| crystal | symmetry | case | experiment | functional | average volume per atom [Å3/atom] |
|---|---|---|---|---|---|
| GeSi3O8 | C2/m | - | - | revTPSS | 8.3 |
| Hf2ZrGe3N8 | P1 | - | - | MACE-MPA-0 (machine-learned potential) | 12.7 |
| LiBSe2 | No. 156 | - | - | PBE | 18.6 |
| ordered GaSb0.75P0.25 | No. 215 | - | - | r2SCAN | 26.5 |
| stishovite (SiO2) | P42/mnm | - | volume = 7.75 Å³/atom (diffraction) | PET-MAD-S 1.6 (machine-learned potential) | 7.8 |
| NaS | No. 221 | - | NaS (R-3m): volume = 26.23 Å³/atom (diffraction) | r2SCAN | 19.0 |
| CuCeCaO4 | No. 39 | - | - | MACE-MPA-0 (machine-learned potential) | 13.0 |
| TiGe2 | No. 139 | - | TiGe2 (Fddd): volume = 15.97 Å³/atom (diffraction) | MACE-MPA-0 (machine-learned potential) | 16.5 |
| InBNAs | No. 156 | - | - | MACE-MPA-0 (machine-learned potential) | 15.6 |
| InGaAl2N4 | Aem2 | - | - | PBEsol | 11.8 |
| Ni5CoIr2Si8 | No. 6 | uniaxial [010] strain of -1% | - | PBE | 12.8 |
| SrSnS3 | R3m | - | - | PBE | 24.7 |
| Al5P4As | I-4 | -1% biaxial strain in the (001) plane | - | GFN1-xTB (tight binding) | 21.2 |
| CuAgCl2 | No. 156 | -1.2% (0001) biaxial strain | - | PBE | 22.9 |
| Dion–Jacobson layered perovskite Nb2LaCsO7 | - | uniaxial [100] strain of -1% | unstrained Nb2LaCsO7 (P4/mmm): volume = 15.49 Å³/atom (296 K, diffraction) | PET-MAD-S 1.6 (machine-learned potential) | 15.6 |
| ordered NiGe0.5Si0.5 | No. 11 | - | - | PBE | 13.1 |